Calculated properties

- α-NaFeO2-type SrHfN2 (space group R-3m), +1% biaxial strain in the (0001) plane: SCAN average volume per atom 14.3 Å³/atom
- Al₃BPSb₃ (space group R3m): PET-MAD-S 1.6 (machine-learned potential) (remark: without LO-TO splitting) top zone-centre optical mode 581 cm⁻¹
- CdZn3SeTeS2 (space group Amm2): Stillinger-Weber (force field) average volume per atom 24.0 Å³/atom
- AgBa₂CIr (space group P4/mmm): DFT-r2SCAN ρλ figure of merit for c-axis transport 9.438 10⁻¹⁶ Ω m²
- Ni9CdIn2 (space group P-3m1), on the lattice of Pt9CdIn2: HISS density of electronic states g(E) within roughly 0.4 eV on either side of the Fermi level 0.266 states/eV per atom, spin polarization ratio near the Fermi energy -14.18 %, max. atomic spin moment m_s 1.003 μB
- FeIr₃ (space group P2/m): MS1 (remark: doubtful: it includes the strain energy of another functional's geometry) formation energy -0.07 eV atom⁻¹
- Se₂Te₆TiZr₃ (space group P2/m): DFT-r2SCAN density of electronic states g(E) within roughly 0.4 eV on either side of the Fermi level 0.296 states/eV per atom
- As₂Ga₂In₃P₃ (space group Imm2), under biaxial strain of +1% in the (001) plane: DFT-PBEsol (remark: without LO-TO splitting) top zone-centre optical mode 332 cm⁻¹
- YScSn2 (space group Amm2): DFT-PBEsol transverse wave speed c_T in a polycrystalline solid 2.354 km s⁻¹, elastic-constant Debye temperature T_D 268.0 K
- cesium silver bismuth chloride double perovskite, under biaxial strain of -1.6% in the (001) plane: DFT-PBEsol (remark: without LO-TO splitting) top zone-centre optical mode 285 cm⁻¹; vs expt.: unstrained Cs2AgBiCl6 (Fm-3m): highest zone-centre phonon 282 cm⁻¹ (powder, Raman)
- AgAl₂NiRu (space group I4mm): DFT-PBEsol theoretical E_gap 0.00 eV
- FHO (space group P2₁2₁2₁), under an applied pressure of 2 GPa: rVV10 average volume per atom 8.5 Å³/atom